Within PET-OMat-S (machine-learned potential), BaCu2HfS4 (I222) (-1.2% uniaxial strain along [100]) is found to have a volume of 24.4 Å³ per atom. Within PET-OMAD-S (machine-learned potential), Ta2ZrV2N5 (P3m1) is found to have a bulk modulus of 293 GPa. Within r²SCAN+rVV10, diplatinum silicide (Fm-3m) is found to have a density of states within about 0.2 eV of the Fermi level of 0.540 states/eV per atom and a mean Fermi velocity of 5.299 10⁵ m/s. Within LDA, Co4Al3Ge (P4/mmm) is found to have a density of states within about 0.2 eV of the Fermi level of 0.745 states/eV per atom and a largest spin moment on one atom of 0.039 μB. FeIr2Rh (I-4m2) (at 2 GPa) was studied in HSE06, where its density of states within about 0.2 eV of the Fermi level equals 0.449 states/eV per atom, its spin polarisation near the Fermi level equals 4.81 % and its largest spin moment on one atom equals 3.603 μB. Mn4Rh4Bi3Sb (P-43m) was studied in SevenNet-l3i5 (machine-learned potential), where its volume equals 20.0 Å³ per atom. Within r2SCAN, Na4BaBi2 (R-3m) (remark: doubtful) is found to have a mean electronic relative permittivity of 9.755 and a long-wavelength refractive index (mean over directions) of 3.123. Within optB88-vdW, Ga2Te5 (Cmc21) is found to have a theoretical smallest direct gap of 0.715 eV. When Ga2Te5 (I4/m) is measured, the smallest direct gap is 1.36 eV (film, optical absorption corrected for scattering). AlGa4PAs4 (R3m) (at 2 GPa) was studied in PBEsol, where its theoretical smallest direct gap equals 0.967 eV. CaB2SiO6 (R-3) was studied in DD-PBE0, where its theoretical smallest direct gap equals 9.759 eV. Na2ZrO3 (Cmmm) was studied in PBEsol, where its volume equals 12.9 Å³ per atom. LuWO4 (P2/c) ((010) biaxial strain, ε = +2.4%) was studied in BEEF-vdW, where its density of states within about 0.4 eV of the Fermi level equals 0.512 states/eV per atom, its energy relative to the unstrained cell equals 10.58 meV/atom and its mean in-plane stress, positive in tension equals 5.887 GPa. Within r2SCAN, NaLiSn2Br6 (R3) is found to have a mean electron effective mass of 0.90 electron masses. Within r²SCAN+rVV10, IrPtAl2 (Fm-3m) is found to have a volume of 13.9 Å³ per atom. Within PET-OMat-S+D3(BJ) (machine-learned potential), ordered CdGeP1.5Sb0.5 (C2) is found to have a lowest optical phonon at the zone centre (negative if imaginary) of 53.29 cm⁻¹. ordered Hf0.5Ti1.5SiC3 (P3m1) (biaxially strained by +1.5% in the (0001) plane, cell otherwise fixed) was studied in DD-PBE0, where its theoretical smallest direct gap equals 1.340 eV.